| compound | symmetry | theory | remark | volume [Å³ per atom] | experimental value |
|---|---|---|---|---|---|
| antifluorite Na2Te | - | DFT (LDA) | - | 30.0 | volume 32.42 Å³/atom (diffraction) |
| CrWMoO9 (chromium tungsten molybdenum oxide) | #10 | DFT (PBE) | - | 14.6 | - |
| zincblende GaP | #216 | SevenNet-0 (machine-learned potential) | - | 20.9 | volume 20.24 Å³/atom (diffraction) |
| intermetallic Fe3PtNi2 | #65 | SevenNet-0 (machine-learned potential) | - | 12.0 | - |
| GaSbSe2Te | R3m | MACE-MPA-0+D3(BJ) (machine-learned potential) | - | 25.2 | - |
| L12 Pd3Pt | Pm-3m | DFT (r2SCAN) | - | 15.0 | - |
| Ti2ZrCN2 | #156 | DFT (PBEsol) | - | 10.4 | - |
| W2NbVO8 (tungsten niobium vanadium oxide) | #35 | MACE-MPA-0 (machine-learned potential) | doubtful: it relaxed to a cell whose proportions differ from the given one's by over 8% | 12.0 | - |
| Li3N (lithium nitride) | #191 | DFT (PBEsol) | - | 10.9 | volume 11.36 Å³/atom (diffraction) |
| MgZnSn2O6 | R3 | MACE-MPA-0 (machine-learned potential) | - | 11.7 | - |
| InAlSbAs | P3m1 | SevenNet-0 (machine-learned potential) | - | 29.9 | - |
| Ta3Ge4Si2 | #21 | rev-vdW-DF2 | - | 15.9 | - |
| intermetallic AlNi5 | #12 | DFT (PBE) | - | 11.2 | - |
| r-BN | R3m | vdW-DF2 | - | 9.6 | BN (F-43m): volume 5.91 Å³/atom (diffraction) |
| Al3InP2AsSb | Pm | revTPSS | - | 24.5 | - |
| TiNb2N3 | Cmcm | PET-OMAD-S (machine-learned potential) | - | 10.1 | - |
| Ti2PtNiSi2 (titanium platinum nickel silicide) | #31 | DFT (r2SCAN) | - | 13.9 | - |
| Pt4GeSi3 | #6 | DFT (PBE) | - | 15.8 | - |
| Cs2AgBi | Cmcm | SevenNet-0 (machine-learned potential) | doubtful: it relaxed to a cell whose proportions differ from the given one's by over 8% | 46.0 | - |
| Cs2NiO2 (cesium nickel oxide) | #139 | MACE-MPA-0 (machine-learned potential) | - | 27.5 | - |
| Cd2Zn3S4Se | #160 | DFT (PBEsol) | - | 22.0 | - |
| CoNiSi2 (cobalt nickel silicide) | #25 | SevenNet-0 (machine-learned potential) | - | 11.7 | - |
| chalcopyrite ZnGeP2 | - | CHGNet 0.3.0 (machine-learned potential) | - | 20.5 | volume 20.05 Å³/atom (diffraction) |
| VBGe2 | #156 | DFT (PBEsol) | - | 14.8 | - |